With r2SCANh, we obtain for monoclinic Mg16Ta7NbN24 (Pm) a calculated E_g of 4.08 eV.
With r²SCAN, we obtain for cubic LuCo3 (Pm-3m) a calculated E_g of 0.00 eV.
Calculations on Heusler LiAg2In (Fm-3m) with r²SCAN yield a calculated E_g of 0.00 eV.
Experiment gives NiTe2 (P-3m1) a band gap of 0 eV (a metal, no gap). Calculations on melonite (nickel ditelluride) with HSE06 yield a calculated E_g of 0.00 eV.
With HSE06, we obtain for K2TeBr2Cl4 (I4/m) a calculated E_g of 2.96 eV.
Calculations on monoclinic Cu2ZnGeTeSe3 (Cm) with HSE06 yield a calculated E_g of 0.66 eV.
Calculations on Ba4TiP4 (P-43n) with HSE06 yield a calculated E_g of 1.68 eV.
Calculations on monoclinic Mg3Nb2O8 (C2/c) with DD-RSH-CAM with spin-orbit coupling yield a calculated E_g of 6.95 eV.
Calculations on tetragonal SrBiSe2F (P4/nmm) with HSE06+D3 yield a calculated E_g of 0.91 eV.
Calculations on tetragonal HgTl2 (I4/mmm) with r2SCAN+rVV10 yield a calculated E_g of 0.00 eV.
Calculations on SrAl2SiO3N2 (P212121) with DD-r2SCANH with spin-orbit coupling yield a calculated E_g of 5.79 eV.
Calculations on tetragonal ordered Cd0.2Zn0.8O (I-4m2) with HSE06 yield a calculated E_g of 1.89 eV.
With r²SCAN, we obtain for triclinic Dy2B4O9 (P-1) (remark: 4f levels left out) a calculated E_g of 6.34 eV.
Calculations on monoclinic AgIn31S32 (Cm) with HSE06 yield a calculated E_g of 0.79 eV.
Calculations on Rb4MgCl6 (R-3c) with HSE06 yield a calculated E_g of 6.24 eV.
Measurements on La3NbO7 (phase not stated) find a band gap of 3.9 eV (powder). Calculations on La3NbO7 (Cmcm) with r²SCAN yield a calculated E_g of 3.34 eV.